Simulation summary

With GGA-PBEsol, we obtain for LaPIn2O6 in P-3m1 a conduction-band effective mass of 1.41 mₑ.

Calculations on GaAlN$_{2}$ in P4/mmm, no. 123 (-3% uniaxial strain along [001]) with HSE06@PBE yield a calculated band gap of 2.28 eV.

With MACE-MPA-0 (machine-learned potential), we obtain for ramsdellite MnO2 in Pnma a V/N of 10.7 Å³ per atom. As measured, MnO2 (Pnma) has a volume of 9.85 Å³/atom (diffraction).

With r²SCAN, we obtain for ilmenite-type zinc metasilicate (remark: doubtful: it includes the strain energy of another functional's geometry) an energy relative to the Cm phase of -192.8 meV per atom.

With PBE0@PBE, we obtain for InGa$_{2}$Al$_{5}$N$_{8}$ in P-42m, no. 111 a calculated smallest direct gap of 4.225 eV.

With TPSS, we obtain for Mn$_{6}$InGaC$_{2}$ in P4/mmm, no. 123 a near-Fermi-level density of states (DOS, window half-width ≈ 0.2 eV) of 0.701 states/eV per atom, a spin polarisation in the vicinity of the Fermi level of -42.69 % and a maximum local spin moment of 2.749 μB.

With r²SCAN, we obtain for MnPt$_{3}$ in Pm-3m, no. 221 (on the lattice of MnCo3) a magnetization M of 1.00 Bohr magnetons per atom. When unstrained MnPt3 (Cu3Au type, Pm-3m) is measured, the saturation moment per atom is 1.03 μB (77 K).

With rev-vdW-DF2, we obtain for SnGeSe$_{4}$ in P-3m1, no. 164 a V/N of 24.4 Å³ per atom.

Calculations on HfTiB$_{2}$ in P2$_{1}$/m, no. 11 with SCAN yield a near-Fermi-level density of states (DOS, window half-width ≈ 0.2 eV) of 0.469 states/eV per atom.

Calculations on InAlPAs in P3m1, no. 156 (-0.5% biaxial strain in the (0001) plane) with GGA-PBEsol yield a lattice parameter along the a axis of 4.058 angstrom, a unit-cell parameter c of 6.712 angstrom, a crystal density of 4.296 g cm⁻³, an average distance from each atom to its closest neighbor of 2.431 angstrom, a shortest In nearest-neighbour distance of 2.517 angstrom and a longest In–neighbour distance in the first coordination sphere of 2.631 angstrom.

With WC, we obtain for a nanosheet of Bi$_{4}$Se$_{3}$Te$_{3}$ (remark: doubtful: it includes the strain energy of another functional's geometry) a ΔE$_{f}$ of -0.27 eV atom⁻¹.

With GGA-PBEsol, we obtain for MgCuP in Pnma, no. 62 (+1% biaxial strain in the (100) plane) (remark: without LO-TO splitting) a highest-frequency Γ mode without LO–TO splitting of 332 1/cm.

With r²SCAN, we obtain for a sheet of Mo2S3Se (+1.5% uniaxial strain along a shortest lattice vector, other dimensions held) an average distance from each atom to its closest neighbor of 2.424 angstrom, a separation of the outermost nuclei along the surface normal of 3.244 angstrom, a shortest Mo nearest-neighbour distance of 2.395 angstrom and a longest Mo–neighbour distance in the first coordination sphere of 2.535 angstrom.

With r²SCAN, we obtain for Nb$_{7}$MoN$_{8}$ in Pmm2, no. 25 (+2.4% biaxial strain in the (010) plane, other dimensions held) a near-Fermi-level density of states (DOS, window half-width ≈ 0.4 eV) of 0.217 states/eV per atom, an E$_{strained}$ − E$_{unstrained}$ of 29.51 meV per atom and a direction-averaged in-plane stress σ$_{ip}$ (positive for tension) of 17.94 GPa.

Calculations on MgY$_{2}$Te$_{4}$ in P-6m2, no. 187 (+1% biaxial strain in the (0001) plane) with HSE06@PBE yield a calculated band gap of 1.91 eV.

With GGA-PBE, we obtain for a nanosheet of Sn$_{3}$ZnO$_{4}$ (+1.5% biaxial strain in its plane) (remark: doubtful) a CBM depth below vacuum of 2.46 eV.

With HSE, we obtain for MgGeSSe in R3m, no. 160 a calculated smallest direct gap of 1.705 eV.

With RPBE, we obtain for fluorite-type PtSn$_{2}$ in Fm-3m, no. 225 a calculated band gap of 0.00 eV.

With GGA-PBEsol, we obtain for In$_{2}$GaAlSb$_{4}$ in Pmm2, no. 25 (+3% uniaxial strain along [010]) a calculated band gap of 0.00 eV.

Calculations on MgCd2ZnS4 in Pmmm (at 6 GPa) with r²SCAN yield a V/N of 17.7 Å³ per atom.

With r²SCAN, we obtain for cubic KTO (+2.4% biaxial strain in the (111) plane) a V/N of 13.1 Å³ per atom. Experiment gives unstrained KTaO3 (Pm-3m) a volume of 12.69 Å³/atom (298 K, diffraction).

Calculations on MgCdSnGeO$_{6}$ in R3, no. 146 (+2% uniaxial strain along [1-100], other dimensions held) with RPBE yield a hole conductivity effective mass (directional harmonic mean) of 2.091 mₑ.

Calculations on β-strontium disilicide with MACE-MPA-0 (machine-learned potential) yield a bulk modulus B of 58 GPa. As measured, SrSi2 (SrSi2 type, P4332) has a bulk modulus of 50.3 GPa.

Calculations on TaTe$_{2}$ (tantalum ditelluride) in R-3m, no. 166 with PBE+D3(BJ) yield a crystal density of 9.336 g cm⁻³, an average distance from each atom to its closest neighbor of 2.789 angstrom, a lattice parameter along the a axis of 3.615 angstrom, a unit-cell parameter c of 20.56 angstrom and an average nearest-neighbor distance at the 3-coordinate Te site of 2.789 angstrom. In the lab, it shows a density of 9.4 g/cm³ (rhombohedral).

Calculations on CsTe$_{2}$O$_{6}$ in R-3m, no. 166 (+2% biaxial strain in the (11-20) plane) with r2SCAN+D3(BJ) yield a calculated smallest direct gap of 0.660 eV. Measurements on unstrained CsTe2O6 (R-3m) find a band gap of 1.36 eV (powder, diffuse reflectance).

With SCAN, we obtain for InGaSe$_{2}$ in P4/mmm, no. 123 (+3% biaxial strain in the (001) plane) a near-Fermi-level density of states (DOS, window half-width ≈ 0.2 eV) of 0.383 states/eV per atom and a direction-averaged in-plane stress σ$_{ip}$ (positive for tension) of 1.957 GPa.

Calculations on ZrTiNb4N6 in C2 (at 9 GPa) with r²SCAN yield a lattice parameter along the a axis of 5.439 angstrom, a lattice constant b of 9.125 angstrom, a unit-cell parameter c of 5.331 angstrom, a crystal density of 7.852 g cm⁻³, an average distance from each atom to its closest neighbor of 2.138 angstrom and a shortest Ti nearest-neighbour distance of 2.104 angstrom.

Calculations on rock-salt lithium hydride (-1% uniaxial strain along [111]) with PET-MAD-S 1.6+D3(BJ) (machine-learned potential) yield a V/N of 7.6 Å³ per atom. Measurements on unstrained LiH (Fm-3m) find a volume of 8.16 Å³/atom (diffraction).

With PBE+D3(BJ), we obtain for MgZn$_{3}$S$_{4}$ in Cm, no. 8 a hole conductivity effective mass (directional harmonic mean) of 0.522 mₑ.

With GGA-PBE, we obtain for Mg3Zn2O5 in I4/mmm (at 10 GPa) a V/N of 9.3 Å³ per atom.

With GGA-PBEsol, we obtain for MgZnSi$_{2}$O$_{6}$ in Cm, no. 8 (+1% biaxial strain in the (100) plane) a longest Mg–neighbour distance in the first coordination sphere of 2.248 angstrom and an out-of-plane strain ε$_{⊥}$ for the (100) orientation of -1.379 %.

With GGA-PBE, we obtain for tetragonal LaOCl in P4/nmm (+4.5% biaxial strain in the (100) plane, other dimensions held) a conduction-band effective mass of 1.32 mₑ.